Calculations on Ca3Fe2PbO9 [P-3m1] (on the lattice of Ba3Fe2PbO9) with HSE06 yield a magnetic moment of 0.5 μB per atom.

With optB86b-vdW+SOC, we obtain for ZrVSi [P-62m] a magnetic moment of 0.2 μB per atom.

Calculations on Co3Pd5 [P4/mmm] with r2SCAN yield a magnetic moment of 1.0 μB per atom.

Calculations on BaCeCo2O6 [P4/mmm] with HSE06 (remark: doubtful) yield a magnetic moment of 0.0 μB per atom.

Calculations on CuAlF6 [P-3] (-2.4% biaxial strain in the (0001) plane) with r2SCAN (remark: doubtful) yield a magnetic moment of 0.1 μB per atom.

Calculations on UPTe [I4/mmm] with LDA (VWN) yield a magnetic moment of 0.5 μB per atom. Experiment gives it a saturation moment per atom of 0.4567 μB (5 K, spontaneous moment from easy-axis magnetisation).

With MGGAC, we obtain for PuIr3B2 [P6/mmm] (+0.8% biaxial strain in the (0001) plane) a magnetic moment of 0.9 μB per atom.

With PBEsol, we obtain for CsEuTe2 [P6_3/mmc] (-2.4% uniaxial strain along [0001]) a magnetic moment of 1.5 μB per atom.

Calculations on Mn2Ga3 [P-3m1] (-2.4% biaxial strain in the (0001) plane) with LDA yield a magnetic moment of 0.5 μB per atom.

Calculations on NbFe2 [Fd-3m] with MN15-L yield a magnetic moment of 1.5 μB per atom.

With r2SCAN-L, we obtain for Ru6CoAu [Pm-3] (remark: doubtful) a magnetic moment of 0.2 μB per atom.

With LDA, we obtain for VSn3Se8 [P-3m1] a magnetic moment of 0.1 μB per atom.

With r2SCAN, we obtain for Fr2Ni2Br3Cl3 [R-3m] (on the lattice of Fr2Pd2Br3Cl3) a magnetic moment of 0.4 μB per atom.

Calculations on Ba2FePbO6 [Fm-3m] with LAK (remark: not the ground state) yield a magnetic moment of 0.4 μB per atom.

Calculations on Mn2Ir4TlAl [P4/mmm] with HSE06 (remark: not the ground state) yield a magnetic moment of 1.0 μB per atom.

Calculations on RuCo5Cu2 [P-6m2] (+1.12% shear strain between [11-20] and [0001]) with r2SCAN yield a magnetic moment of 1.2 μB per atom.